First-principles data

ordered In0.75Ga0.25As in R3m, same cell size and shape as In3GaP4 by HSE06 hybrid DFT => calculated bandgap energy 0.81 eV [lab value: unstrained In0.75Ga0.25As (alloy, F-43m): band gap 0.57 eV (12 K, band-to-band photoluminescence peak)]
stannite Cu2ZnSiTe4, +2.4% biaxial strain parallel to (100), zero out-of-plane strain by HSE06 hybrid DFT => calculated bandgap energy 1.00 eV [lab value: unstrained Cu2ZnSiTe4 (stannite, I-42m): band gap 1.47 eV (300 K, direct)]
CrMo3Ru2 in R-3m by HISS => calculated bandgap energy 0.00 eV
Sc2HfN in Immm, -2.4% isotropic strain within the (001) plane by HSE06 hybrid DFT => calculated bandgap energy 0.00 eV
SnFBr in C2/m by HSE06 hybrid DFT => calculated bandgap energy 3.05 eV
beta-dialuminium titanium pentaoxide in Cmcm by r2SCAN+D3(BJ) => calculated bandgap energy 3.47 eV
RhAl3 in Cmcm by TPSS => calculated bandgap energy 0.00 eV
CuAuAg4 in C2/m by SOGGA => calculated bandgap energy 0.00 eV
Ga2AlPAs2 in I-4m2, +0.8% isotropic strain within the (001) plane by HSE06 hybrid DFT => calculated bandgap energy 2.05 eV
Li4AgCl5 in R3m, uniaxial [1-100] strain of +1% by HSE12s => calculated bandgap energy 4.40 eV
Ge5C in P2_1 by HSE12s+SOC => calculated bandgap energy 0.00 eV
Zn2SnO4 in Pbam by HSE06 hybrid DFT => calculated bandgap energy 3.12 eV
YIn2Ga2 in I4/mmm by HSE06 hybrid DFT => calculated bandgap energy 0.00 eV
Zr3Au3Cu2 in P-62m by HSE06 hybrid DFT => calculated bandgap energy 0.00 eV
Sr2AlO3H in I4mm, at a pressure of 12 GPa by WC => calculated bandgap energy 3.78 eV
ordered Ta0.5Nb0.5Au5 in C2/m by HSE06 hybrid DFT => calculated bandgap energy 0.00 eV